First-principles data

| Formula | Space group | Case | Functional | Result | expt. |
|---|---|---|---|---|---|
| FeIr8 | I4/mmm | - | r2SCAN meta-GGA | magnetization M 0.20 μB/atom | - |
| rock-salt zinc sulfide | - | wavelength: 193 | HSE06 with independent particles | optical absorption coefficient at 193 nm (HSE06 bands) 183.96 per μm; ε_∞ (HSE06-IPA) 7.55 | ZnS (phase not stated): electronic permittivity 5.2 |
| Cd4MgTe5 | #119 | - | derived from AMSET without the carriers' screening of phonons (r2SCAN's bands fitted to HSE06's, with spin-orbit coupling), and from the phonons' Boltzmann equation (r2SCAN+rVV10) | peak n-type ZT at 600 K with the lattice thermal conductivity scaled from 300 K 0.16 | - |
| protactinium monocarbide | #225 | - | r2SCAN+rVV10 | volume per atom 16.3 Å³/atom | - |
| MgGa(CN2)2(OH) | #1 | gap: HSE06, wavelength: 589, thickness: 500 | r2SCAN with independent particles and HSE06's gap, at 589 nm | refractive index at 589 nm (for photon energies below the direct gap) 1.93; birefringence at 589 nm (if below the direct band gap) 0.648 | - |
| Sn2PtCaO6 | #65 | - | r2SCAN, Reuss's bound at 300 K | Reuss bulk modulus K_R at 300 K (r2SCAN) 168.8 GPa | - |
| Al3CuSiAs4Se | #1 | - | r2SCAN meta-GGA | shear modulus G 43 GPa; Young's modulus 109 GPa | - |
| CuCeS2 | #14 | - | r2SCAN meta-GGA | volume per atom 20.2 Å³/atom | volume 20.40 Å³/atom (diffraction) |
| GdAlB2O6 | #72 | - | HSE06 hybrid DFT | calculated smallest direct gap 6.46 eV | - |
| niobium disulfide | #186 | - | rev-vdW-DF2 | ΔE_f -1.10 eV/atom | NbS2 (phase not stated): formation enthalpy -356 kJ/mol (298.15 K) |
| Al3InAs4 | #121 | temperature: 300 | r2SCAN meta-GGA | c-axis κ_lat at 300 K from first-principles Boltzmann transport (r²SCAN) 25.60 W m-1 K-1 | - |
| O3-Ni2Na3SbO6 | - | - | r2SCAN+U | largest atomic magnetic moment 1.70 μB; saturation magnetization 0.00 T; magnetic energy difference ΔE = E_other − E_FM (lowest-energy other order) -2 meV per magnetic atom | - |